{"compound": "Ga4AlP2As3", "space_group": "Imm2", "method": "HSE12s", "onset of strong absorption (10 per μm) [eV]": 2.882, "reflectance at 589 nm [%]": 29.66, "refractive index at 589 nm": 3.392, "refractive index at 193 nm": 1.881, "extinction coefficient at 193 nm": 2.881}
{"compound": "trigonal HgZn7S7Se", "space_group": "P3m1", "method": "Stillinger-Weber (force field)", "lowest optical phonon at the zone centre (negative if imaginary) [cm⁻¹]": 25.79}
{"compound": "IrPtNi2Al4", "space_group": "I4mm", "system": "+3% uniaxial strain along [110], other dimensions held", "method": "HSE12s+SOC", "density of states within about 0.2 eV of the Fermi level [states/eV per atom]": 0.286}
{"compound": "tetragonal CO2", "space_group": "P42/mnm", "method": "optB86b-vdW", "volume [Å³/atom]": 14.0, "lab value": "CO2 (Pa-3): volume = 14.82 Å³/atom (150 K, diffraction)"}
{"compound": "Sr2Ni2As2N", "space_group": "C2/m", "system": "-1% uniaxial strain along [001]", "method": "PBEsol+DMFT", "largest lasting moment of a d shell in the paramagnet [μB]": 0.099, "largest instantaneous moment of a d shell [μB]": 1.082, "mass enhancement of the quasiparticles": 1.241}
{"compound": "triclinic C11H8BrN3O", "space_group": "P-1", "system": "2 GPa", "method": "RS-DDH", "calculated smallest direct gap [eV]": 4.168}
{"compound": "trigonal CrVMoN3", "space_group": "P3m1", "system": "lattice parameters set to CrVZrN3 values", "method": "PBEsol+SOC", "remark": "doubtful", "magnetic moment [μB/atom]": 0.19}
{"compound": "tetragonal Li2BaCrO4", "space_group": "I-42m", "method": "r2SCAN", "formation energy [eV/atom]": -2.41}
{"compound": "tetragonal Ni2CuSn", "space_group": "P4/mmm", "system": "lattice parameters set to Pd2CuSn values", "method": "r2SCAN", "mean distance to the nearest neighbour [Å]": 2.772, "mean distance from the Ni site to its 12 nearest neighbours [Å]": 2.791}
{"compound": "Zn2CdSnO4", "space_group": "Imm2", "method": "SevenNet-0 (machine-learned potential)", "lowest optical phonon at the zone centre (negative if imaginary) [cm⁻¹]": -90.12}
{"compound": "monoclinic DyNbO4", "space_group": "C2/c", "method": "HSE06", "volume [Å³/atom]": 12.4}
{"compound": "hexagonal Zr3Cu4SiGe", "space_group": "P-6", "method": "PBEsol", "formation energy [eV/atom]": -0.56}
{"compound": "ZrScRu7", "space_group": "Cm", "method": "v2-sregTM", "density of states within about 0.2 eV of the Fermi level [states/eV per atom]": 1.041}
{"compound": "orthorhombic PdCoPt4", "space_group": "Pmmm", "system": "lattice parameters set to PdCoNi4 values", "method": "PBEsol", "magnetic moment [μB/atom]": 0.30}
{"compound": "tetragonal Cu2ScAlSe4", "space_group": "I-42m", "method": "SevenNet-0 (machine-learned potential)", "remark": "without LO-TO splitting", "highest zone-center phonon [cm-1]": 332}
{"compound": "In2MnHf2S6", "space_group": "C2/m", "method": "HSE06", "largest spin moment on one atom [μB]": 4.425}